Computed values

compound	space group	system	theory	calculated band gap [eV]	experimental value
chalcopyrite copper thiogallate	-	+2.4% biaxial strain in (100), no Poisson relaxation	DFT (LDA)	0.54	unstrained CuGaS2 (chalcopyrite, I-42d): band gap 2.4 eV
GeBi2S2Te2	R3m	-	r²SCANh	0.95	-